How well do first-principles methods describe C10H5F5Fe (P21/m)?

Volume
- calculated, HSE06+D3: 10.93 Å³/atom
- calculated, r2SCAN+rVV10: 10.24 Å³/atom
- calculated, SevenNet-l3i5+D3(BJ) (machine-learned potential): 10.11 Å³/atom
- calculated, r2SCAN+D3(BJ): 10.54 Å³/atom
- calculated, rVV10: 10.32 Å³/atom
- measured: 10.81 Å³/atom (100 K, diffraction)